Computed values

double perovskite Sr2ScReO6 was studied in r²SCAN, where its total magnetic moment per atom equals 0.00 Bohr magnetons per atom.
Within r²SCAN+rVV10, copper(II) sulphide (space group #129) is found to have a total magnetic moment per atom of 0.00 Bohr magnetons per atom.
KYGeS4 (space group #4) was studied in r²SCAN, where its ρ_calc equals 3.05 g/cc, its energy relative to the most stable decomposition products equals -19 meV atom⁻¹ and its E_coh equals 4.40 eV per atom.
Cs2ZnMn2S4 (space group #134) was studied in r²SCAN+rVV10, where its largest altermagnetic band splitting equals 0.35 eV, its average altermagnetic spin splitting equals 0.067 eV and its energy gain of the most stable altermagnetic configuration over the lowest non-altermagnetic one equals 0.1 meV per magnetic atom.
Experiment gives InN (P63mc) a band gap of 0.7 eV (300 K, direct). Within HSE06, wurtzite InN (space group P63mc) is found to have a computed min. direct gap of 0.67 eV.
Within r²SCAN, CoGa2Se4 (space group I-4) is found to have a cell volume per atom of 23.9 Å³ per atom.
Within r²SCAN+U, Mn4AsBr5 (space group #1) is found to have a maximum local moment m_max of 4.47 μB, a magnetisation μ_0M of 0.00 T and an energy of the lowest non-ferromagnetic order relative to the ferromagnetic state of -11 meV per magnetic atom.
B6S (space group #166) was studied in r²SCAN, where its cell volume per atom equals 8.9 Å³ per atom.
LiRaSeF (space group #129) was studied in HSE06, where its computed min. direct gap equals 4.12 eV, its ρ_calc equals 6.00 g/cc and its energy relative to the most stable decomposition products equals 48 meV atom⁻¹.
Within r²SCAN, Nb5B2P (space group #140) is found to have a ΔH_f of -0.43 eV per atom.
Within r²SCAN+rVV10, CsAs4O6Cl (space group #160) is found to have a computed min. direct gap of 4.20 eV.
Experiment gives Li2PtO3 (C2/m) a band gap of 2.3 eV (UV-visible reflectance). Within r²SCAN, lithium platinate (space group #12) is found to have a computed min. direct gap of 2.43 eV.
FeBe3 (space group #139) was studied in r²SCAN, where its ρ_calc equals 4.18 g/cc and its E_coh equals 4.08 eV per atom.
Experimentally, Li2CO3 (C2/c) has a formation enthalpy of -1200 kJ/mol (thermochemical compilation). Within r²SCAN, zabuyelite (dilithium carbonate) (space group #15) is found to have a ΔH_f of -2.02 eV per atom.
Within r²SCAN, ErAlSi (space group #63) is found to have a ΔH_f of -0.67 eV per atom.
Within r²SCAN, Ta3Ni4 (space group #139) is found to have a ΔH_f of -0.27 eV per atom.
Within r²SCAN+rVV10, AgRuF6 (space group P42/mcm) is found to have a ρ_calc of 5.00 g/cc, an energy relative to the most stable decomposition products of -80 meV atom⁻¹ and an E_coh of 3.75 eV per atom.
Fe2NiN (space group #20) was studied in r²SCAN, where its total magnetic moment per atom equals 0.00 Bohr magnetons per atom.
Within r²SCAN, Sr2MnGe2O6N (space group P-421m) is found to have a ρ_calc of 4.44 g/cc, an energy relative to the most stable decomposition products of 64 meV atom⁻¹ and an E_coh of 5.17 eV per atom.
SrIr3Si2 (space group P6/mmm) was studied in r²SCAN, where its computed E_gap equals 0.00 eV.
Within HSE06, caesium magnesium bromide (space group #194) is found to have a computed E_gap of 5.46 eV.
Within PBE, LaCo4Cu (space group #187) is found to have a total magnetic moment per atom of 0.85 Bohr magnetons per atom.
Within HSE06, TlCd4AsSe4 (space group #44) is found to have a computed E_gap of 0.79 eV.
RbPbF3 (space group Pnma) was studied in r²SCAN, where its energy relative to the most stable decomposition products equals 47 meV atom⁻¹ and its E_coh equals 3.89 eV per atom.
Ni2O(PO4) (space group #141) was studied in PBE, where its bulk modulus B_0 equals 164 GPa.
Na3LiCo2O6 (space group #1) was studied in r²SCAN, where its ρ_calc equals 3.05 g/cc, its energy relative to the most stable decomposition products equals 74 meV atom⁻¹ and its E_coh equals 4.09 eV per atom.
Within a learned potential, on a structure that the potential relaxed and DFT didn't, V2Mo3O14 (space group #2) is found to have a volume of the MLFF-optimized structure without DFT optimization of 13.09 Å³ per atom, a MLIP formation energy (MLIP-relaxed structure, no DFT relaxation) of -2.030 eV per atom and a MLIP energy above competing phases (MLIP-relaxed structure, no DFT relaxation) of 61 meV atom⁻¹.
Within r²SCAN, Nb3Mo2Re3 (space group #155) is found to have a ρ_calc of 13.08 g/cc, an E_coh of 6.72 eV per atom and a N(E_F) of 0.52 per eV per atom.
In experiments on SmTaO4 (C2/c), the optical gap is 3.68 eV (diffuse reflectance). SmTaO4 (space group P2/c) was studied in HSE06 (remark: 4f levels left out), where its computed min. direct gap equals 6.18 eV.
MgVWB6 (space group #160) was studied in PBE, where its maximum local moment m_max equals 0.30 μB, its magnetisation μ_0M equals 0.00 T, its magnitude of the spin polarisation P at the Fermi energy equals 0.0 % and its energy of the lowest non-ferromagnetic order relative to the ferromagnetic state equals -1 meV per magnetic atom.
When KGaH4 (Pnma) is measured, the volume is 15.26 Å³/atom (diffraction). Within HSE06, KGaH4 (space group I41/amd) is found to have a cell volume per atom of 15.3 Å³ per atom.
FeNiAl2 (space group #225) was studied in r²SCAN, where its ρ_calc equals 5.91 g/cc, its energy relative to the most stable decomposition products equals 36 meV atom⁻¹, its E_coh equals 4.57 eV per atom and its N(E_F) equals 0.31 per eV per atom.